DFT results

PBEsol run on ordered Zr0.8Ti0.2N (R-3m), +0.5% biaxial strain in the (0001) plane finished: a-axis length = 3.195 angstrom, c = 38.65 angstrom, density ρ = 7.039 g/cm^3, average nearest-neighbor distance = 2.240 angstrom, shortest Zr nearest-neighbour distance = 2.258 angstrom, first-shell Zr bond distance (max.) = 2.277 angstrom
PBE run on Fe6 Ge6 Nb1 (P6/mmm) finished: a-axis length = 5.036 angstrom, c = 8.070 angstrom; vs experimental value: a = 5.032, c = 8.047 Å (powder X-ray diffraction)